First-principles data

CoMg$_{2}$ (space group P6$_{2}$22, No. 180) was studied in MACE-MPA-0 (machine-learned potential), where its Hill shear modulus equals 24.19 GPa, its modulus of elasticity (Hill average) equals 64.52 GPa, its elastic stiffness c11 equals 106.2 GPa, its elastic stiffness c12 equals 51.19 GPa, its elastic stiffness c13 equals 37.61 GPa and its elastic stiffness c33 equals 116.1 GPa.
Within PET-MAD-S 1.6 (machine-learned potential), Ge4S4SeTe3 (space group R3m) is found to have a Hill shear modulus of 12.28 GPa, a modulus of elasticity (Hill average) of 32.83 GPa, an elastic stiffness c11 of 62.61 GPa, an elastic stiffness c12 of 43.80 GPa, an elastic stiffness c13 of 18.47 GPa and an elastic stiffness c33 of 38.22 GPa.
Sn$_{3}$ZrSe$_{8}$ (space group P$\bar{3}$m1, No. 164) was studied in rVV10, where its Hill shear modulus equals 17.90 GPa, its modulus of elasticity (Hill average) equals 45.76 GPa, its elastic stiffness c11 equals 96.21 GPa, its elastic stiffness c12 equals 26.79 GPa and its elastic stiffness c13 equals 17.39 GPa.
Within PBE+D3(BJ), Al$_{4}$SbP$_{3}$ (space group P$\bar{4}$3m, No. 215) is found to have a Hill shear modulus of 41.59 GPa, a modulus of elasticity (Hill average) of 105.6 GPa, an elastic stiffness c11 of 114.0 GPa, an elastic stiffness c12 of 57.62 GPa and an elastic stiffness c44 of 54.01 GPa.
Within PET-OMat-S (machine-learned potential), GaIn$_{2}$N$_{3}$ (space group P3m1, No. 156) is found to have a Hill shear modulus of 63.42 GPa, a modulus of elasticity (Hill average) of 163.6 GPa, an elastic stiffness c11 of 226.4 GPa, an elastic stiffness c12 of 83.62 GPa, an elastic stiffness c13 of 70.51 GPa and an elastic stiffness c33 of 268.3 GPa.
Within PET-OMAD-S (machine-learned potential), Pd3Cd3P2 (space group Pm) is found to have a Hill shear modulus of 23.37 GPa and a modulus of elasticity (Hill average) of 65.18 GPa.
Within PET-OMat-S (machine-learned potential), CsP$_{2}$BiSe$_{6}$ (space group P2$_{1}$, No. 4) is found to have a Hill shear modulus of 3.96 GPa, a modulus of elasticity (Hill average) of 10.53 GPa, a ν (Hill average) of 0.330, a v$_{L}$ (polycrystal) of 1.857 km s⁻¹, a polycrystalline transverse sound velocity of 0.935 km s⁻¹ and an elastic Debye temperature θ$_{D}$ of 98.12 K.
Within PET-OMat-S (machine-learned potential), skutterudite IrAs$_{3}$ is found to have a Hill shear modulus of 74.54 GPa, a modulus of elasticity (Hill average) of 184.5 GPa, an elastic stiffness c11 of 224.5 GPa, an elastic stiffness c12 of 63.44 GPa, an elastic stiffness c44 of 70.80 GPa and a ν (Hill average) of 0.237.
Bi$_{2}$Te$_{3}$ (space group R$\bar{3}$m, No. 166) was studied in MACE-MPA-0+D3(BJ) (machine-learned potential), where its Hill shear modulus equals 18.29 GPa, its modulus of elasticity (Hill average) equals 47.61 GPa, its elastic stiffness c11 equals 68.95 GPa, its elastic stiffness c12 equals 23.73 GPa, its elastic stiffness c13 equals 30.84 GPa and its elastic stiffness c33 equals 52.44 GPa. In the lab, Bi2Te3 (R-3m) shows a shear modulus of 18 GPa (polycrystal, 300 K, resonant ultrasound), a Young's modulus of 32.4 GPa (single crystal, bulk, nanoindentation), a C11 of 68.47 GPa (single crystal, 300 K), a C12 of 21.8 GPa (280 K, ultrasound), a C13 of 27 GPa (280 K, ultrasound) and a C33 of 47.68 GPa (single crystal, 300 K).
Nb$_{6}$TaC$_{7}$ (space group R$\bar{3}$m, No. 166) was studied in PET-MAD-S 1.6 (machine-learned potential), where its Hill shear modulus equals 118.0 GPa, its modulus of elasticity (Hill average) equals 301.2 GPa, its elastic stiffness c11 equals 374.9 GPa, its elastic stiffness c12 equals 124.3 GPa, its elastic stiffness c13 equals 174.1 GPa and its elastic stiffness c33 equals 327.5 GPa.
Within PET-OMat-S (machine-learned potential), TiLi$_{8}$O$_{6}$ (space group P6$_{3}$cm, No. 185) is found to have a Hill shear modulus of 47.97 GPa, a modulus of elasticity (Hill average) of 117.8 GPa, an elastic stiffness c11 of 131.2 GPa, an elastic stiffness c12 of 45.15 GPa, an elastic stiffness c13 of 43.80 GPa and an elastic stiffness c33 of 123.4 GPa.
wurtzite GaSb (space group P6$_{3}$mc, No. 186) (on the lattice of AlSb) was studied in PET-OMat-S (machine-learned potential), where its Hill shear modulus equals 27.05 GPa, its modulus of elasticity (Hill average) equals 66.72 GPa, its elastic stiffness c11 equals 80.42 GPa, its elastic stiffness c12 equals 26.69 GPa, its elastic stiffness c13 equals 17.47 GPa and its elastic stiffness c33 equals 90.98 GPa. In experiments on unstrained GaSb (F-43m), the shear modulus is 34.2 GPa (isotropic average of measured elastic constants). In experiments on unstrained GaSb (zincblende, F-43m), the Young's modulus is 88 GPa (isotropic polycrystal average).
L12 Pd$_{3}$Au (space group Pm$\bar{3}$m, No. 221) was studied in EAM (force field), where its Hill shear modulus equals 41.52 GPa, its modulus of elasticity (Hill average) equals 115.8 GPa, its elastic stiffness c11 equals 213.5 GPa, its elastic stiffness c12 equals 166.4 GPa and its elastic stiffness c44 equals 60.70 GPa.
Within PET-OMat-S (machine-learned potential), GeSi5 (space group P3m1) is found to have a Hill shear modulus of 57.99 GPa, a modulus of elasticity (Hill average) of 140.9 GPa, an elastic stiffness c11 of 168.2 GPa, an elastic stiffness c12 of 44.71 GPa, an elastic stiffness c13 of 35.04 GPa and an elastic stiffness c33 of 175.9 GPa.
BaCdAlSi2 (space group P3m1) was studied in MACE-MPA-0 (machine-learned potential), where its Hill shear modulus equals 21.21 GPa, its modulus of elasticity (Hill average) equals 54.87 GPa, its elastic stiffness c11 equals 73.44 GPa, its elastic stiffness c12 equals 25.89 GPa, its elastic stiffness c13 equals 30.62 GPa and its elastic stiffness c33 equals 78.87 GPa.
hexagonal-diamond Ge (started as lonsdaleite) was studied in Tersoff (force field), where its Hill shear modulus equals 58.08 GPa, its modulus of elasticity (Hill average) equals 138.8 GPa, its elastic stiffness c11 equals 156.7 GPa, its elastic stiffness c12 equals 39.42 GPa, its elastic stiffness c13 equals 31.26 GPa and its elastic stiffness c33 equals 164.9 GPa. Experiment gives Ge (Fd-3m) a shear modulus of 54.8 GPa and a Young's modulus of 132 GPa.